Computed values

* HfO2 (space group P42/nmc), +3% uniaxial strain along [100]: PET-OMAD-S (machine-learned potential) (remark: without LO-TO splitting) highest Γ-point phonon frequency 647 cm^-1; vs experimental value: unstrained HfO2 (P21/c): highest zone-centre phonon = 773 cm⁻¹ (Raman scattering)